Computed values

Compound; Space group; Case; Functional; Result; experimental value
6R-PbI₂; No. 166; -; rev-vdW-DF2; "lattice constant a 4.566 Å; lattice constant c 21.29 Å; density 5.976 g/cm³; mean distance to the nearest neighbour 3.250 Å"; "a = 4.557, c = 20.937 Å (diffraction); PbI2 (hexagonal, layered, P-3m1): density 6.2 g/cm³"
NaPb2LaTi4O12; P-42m; -; SevenNet-0 (machine-learned potential); formation energy -2.7 eV per atom; -
Ga₈PAs₆Sb; No. 25; -; HSE06@PBE; calculated smallest direct gap 1.102 eV; -
Ti₅C₂N₃; No. 139; -1.5% [001] uniaxial strain; GFN1-xTB (tight binding); "energy relative to the unstrained cell 2.129 meV/atom; uniaxial stress, positive in tension -5.112 GPa"; -